Calculated properties

HSE06 hybrid DFT predicts that Cs2K2CdAsP (R3m) has a formation enthalpy of -0.41 eV/atom.
PET-OMat-S (machine-learned potential) predicts that InPt3 (I4/mmm) has a mean atomic volume of 16.7 Å³ per atom. As measured, InPt3 (Pm-3m) has a volume of 15.86 Å³/atom (diffraction).